When CuPt-ordered In$_{0.5}$Ga$_{0.5}$P (under biaxial strain of -1% in the (0001) plane) is calculated with PBE, the lattice constant a is 4.013 Å, the lattice constant c is 20.03 Å, the density is 4.397 g/cm³, the mean distance to the nearest neighbour is 2.425 Å, the shortest distance from Ga to its first shell of neighbours is 2.375 Å and the longest distance from Ga to its first shell of neighbours is 2.436 Å.

When alpha-quartz silica in P3$_{2}$21 (+3% biaxial (0001) strain at constant perpendicular cell length) is calculated with HSE06, the calculated smallest direct gap is 7.527 eV. In experiments on unstrained SiO2 (P42/mnm), the optical gap is 8.75 eV (single crystal, 290 K, optical absorption threshold).